Computed values

| Crystal | Space group | Case | Functional | Remark | Formation energy [eV/atom] | lab value |
|---|---|---|---|---|---|---|
| L12 YPd3 | - | - | PET-OMATPES (a learned potential that was trained on r2SCAN), at its own relaxed structure and not DFT's | - | -0.89 | formation enthalpy = -316 kJ/mol (direct synthesis calorimetry) |
| Cu2ZnSiS4 | Pmn21 | - | OFR2 | - | -0.60 | - |
| h-YInO3 | - | - | revPBE+D3 | - | -2.57 | - |
| full-Heusler Pd2HfGa | - | structure relaxed at the r²SCAN level | RPA | - | -0.76 | - |
| Ba5Nb4O15 (barium niobium oxide) | P-3m1 | - | HSE06 | - | -3.02 | - |
| BaFe12O19 (barium iron oxide) | P63/mmc | - | RPBE | - | -1.27 | - |
| cubic spinel CdIn2O4 | - | - | rev-vdW-DF2 | - | -1.57 | - |
| siderite (FeCO3) | R-3c | - | BLYP | - | -1.22 | formation enthalpy = -740.6 kJ/mol (298 K) |
| OsO4 (osmium oxide) | C2/c | - | B3LYP | it relaxed far from the starting structure | -1.00 | formation enthalpy = -393.9 kJ/mol (298 K) |
| tetragonal BiOBr | P4/nmm | - | LDA | - | -1.30 | formation enthalpy = -297 kJ/mol |
| Bi3(TeO6)(BO3) | P63 | - | r2SCAN0 | - | -1.49 | - |
| CsGdCdSe3 (cesium gadolinium cadmium selenide) | Cmcm | - | r2SCAN | - | -1.60 | - |
| zinc-blende BeSe | - | - | revTPSS | - | -0.83 | - |
| Cs2SnI6 double perovskite | - | - | rev-vdW-DF2 | - | -0.94 | - |
| matlockite-type BaClF | P4/nmm | - | RPBE | - | -3.19 | - |
| LiIO3 | P63 | - | r2SCAN+rVV10 | - | -1.05 | formation enthalpy = -503 kJ/mol (298 K) |
| Y2Mo4O15 (yttrium molybdenum oxide) | P21/c | - | revPBE+D3 | D3 may have made this false | -2.35 | - |
| W5Si3-type V5Si3 | - | - | BEEF-vdW, with its ensemble's spread | - | -0.58 | formation enthalpy = -395 kJ/mol |
| B1 ThC | - | - | PBE0 | - | -0.40 | formation enthalpy = -29.6 kcal/mol, or -0.642 eV/atom (298.15 K, combustion calorimetry) |
| Heusler Ni2TiGa | Fm-3m | - | RPBE | - | -0.52 | formation enthalpy = -0.4405 eV/atom (298 K, direct reaction calorimetry) |
| Ba4Cu3Ge20 (barium copper germanide) | Pm-3n | - | AM05 | - | -0.29 | - |
| Fe-Ga compound FeGa3 | P42/mnm | - | r2SCAN+D4 | - | -0.12 | formation enthalpy = -99.2 kJ/mol (powder, 298 K, direct synthesis calorimetry) |
| Nb-Ni compound NbNi3 | Pmmn | - | BEEF-vdW, with its ensemble's spread | - | -0.29 | formation enthalpy = -130 kJ/mol (give or take 0.049, by calorimetry) |
| alpha-NbO2 | - | - | PET-OMATPES (a learned potential that was trained on r2SCAN), at its own relaxed structure and not DFT's | - | -2.62 | formation enthalpy = -796.2 kJ/mol (298 K) |
| beta-MgMoO4 | C2/m | - | HSEsol | - | -2.35 | formation enthalpy = -329.9 kcal/mol (298 K) |
| CsTa3O6(SeO3)2 | P-3m1 | - | LAK | - | -2.40 | - |
| Cs2HgSn3S8 | P212121 | - | HSEsol | - | -0.70 | - |
| C40 CrSi2 | P6222 | - | MACE-MPA-0 (a learned potential that was trained on PBE), at its own relaxed structure and not DFT's | - | -0.32 | formation enthalpy = -23 kcal/mol (298 K) |
| Rh2Si (rhodium silicide) | Pnma | - | BEEF-vdW, with its ensemble's spread | - | -0.71 | - |
| KB3O5 | P21/c | - | PBE | - | -2.42 | K2B6O10 (phase not stated): formation enthalpy = -1107.4 kcal/mol (polycrystal, 298 K, solution calorimetry) |
| Na3Sn2ClF6 | R-3c | - | r2SCAN+D3 | - | -2.60 | - |
| Tl2CdSnSe4 | I-42m | - | OFR2 | - | -0.50 | - |